Ba2P7Cl (P2_1/m) by r2SCAN+SOC -> ratio of electrical conductivity to relaxation time at 900 K without doping 0.00045 ×10¹⁸ per Ω m s
GeAsS (Pnna), at 300 K by r2SCAN+rVV10 -> lattice thermal conductivity κL in the a direction 7.5 W/(m·K), lattice thermal conductivity κl in the b direction 8.0 W/(m·K), κL,c 0.98 W/(m·K)
HfCuSiAs (P4/nmm) by r2SCAN meta-GGA -> Cu–As nearest-neighbor distance 2.50 Å, dNN(Si–Si) 2.56 Å, Hf–As nearest-neighbor distance 2.75 Å
CaMn(BO3)2 (R-3), absolute temperature 300 K by r2SCAN+U -> a-axis κph within one 100 nm crystallite 11 W/(m·K), lattice thermal conductivity along the b axis within a single 100 nm grain 11 W/(m·K), grain-interior phonon thermal conductivity parallel to c at 100 nm grain size 4.9 W/(m·K)
Sc2MgRh3 (P4/mmm) by r2SCAN meta-GGA -> electron-phonon coupling parameter λep 0.11, percentage of the electron-phonon coupling constant λ from the three lowest branches 28 %, superconducting transition temperature 0.00 K, Tc^aniso 0.00 K, electronic specific heat coefficient γ including electron-phonon enhancement 4.9 mJ/(K² mol of formula units), D(EF) including both spins 0.31 per eV per atom
GaAl2Sb3 (Cc), holes in the valence band by HSE06+SOC -> thermopower at 900 K for a doping level of 1e+18 cm⁻³ 575 uV/K, thermopower at 900 K for a doping level of 1e+19 cm⁻³ 379 uV/K, thermopower at 900 K for a doping level of 1e+20 cm⁻³ 197 uV/K, thermopower at 900 K for a doping level of 1e+21 cm⁻³ 77 uV/K
WC-type zirconium monotelluride, inner-shell 3d5/2 electrons of Zr atoms by HSE06 hybrid DFT -> electron binding energy with the Fermi level taken as zero 178.99 eV
MgZnSe2 (Cm) by r2SCAN+rVV10 and r2SCAN -> elastic stiffness C11 99.6 GPa, elastic stiffness C12 33.8 GPa, elastic stiffness C13 43.2 GPa, elastic stiffness C22 95.4 GPa, elastic stiffness C23 45.5 GPa, elastic stiffness C33 88.0 GPa
ErZnAsO (P4/nmm), holes by r2SCAN+SOC -> thermopower at 600 K for a doping level of 1e+18 cm⁻³ 662 uV/K, thermopower at 600 K for a doping level of 1e+19 cm⁻³ 464 uV/K, thermopower at 600 K for a doping level of 1e+20 cm⁻³ 275 uV/K, thermopower at 600 K for a doping level of 1e+21 cm⁻³ 104 uV/K
Y3Au3Bi4 (I-43d), at 300 K by r2SCAN+rVV10 -> phonon frequency below which 50% of the heat is carried 23 cm⁻¹, phonon frequency below which 90% of the heat is carried 52 cm⁻¹
RuSbAs (Pmn2_1), absolute temperature 300 K by r2SCAN meta-GGA -> frequency ω at which the normalized cumulative κL of 100 nm grains reaches 50% 116 cm⁻¹, frequency ω at which the normalized cumulative κL of 100 nm grains reaches 90% 189 cm⁻¹
Bi2OS2 (Cmc2_1) by HSE06+SOC -> intrinsic a-axis conductivity per unit relaxation time (σa/τ) at T = 900 K 0.0018 ×10¹⁸ per Ω m s, conductivity-to-relaxation-time ratio (undoped, b direction, 900 K) 0.0022 ×10¹⁸ per Ω m s, undoped electrical conductivity over relaxation time along the c axis at 900 K 0.0012 ×10¹⁸ per Ω m s
rhombohedral cesium germanium chloride by r2SCAN+rVV10 and r2SCAN -> electron–LO-phonon coupling constant αe 3.13, electron-polaron binding energy Eb 80 meV, m*_pol (electron) 1.2 mₑ, hole polaron coupling constant (Froehlich alpha) 1.97, hole-polaron binding energy Eb 50 meV, polaron effective mass mp* (holes) 0.34 mₑ
beta-NiB4O7, absolute temperature 300 K by r2SCAN+U -> median phonon mean free path for heat conduction 160 nm, median group velocity vg of the heat carriers 5.6 km/s, median relaxation time of heat-carrying phonons 23 ps
CsTbCdSe3 (Cmcm) by r2SCAN+rVV10 -> highest phonon frequency ω_max 220 cm⁻¹, frequency of the uppermost LO branch as q → 0 220 cm⁻¹, average phonon frequency ⟨ω⟩ 111 cm⁻¹, θD (from mean phonon frequency) 213 K, widest gap in the phonon density of states 0 cm⁻¹, phonon zero-point energy EZP 20.6 meV atom⁻¹
Sr3Te4O11 (P-1) by r2SCAN meta-GGA -> atomic volume 16.8 Å³/atom; vs expt.: Sr3Te4O11 (P1): volume = 16.54 Å³/atom (diffraction)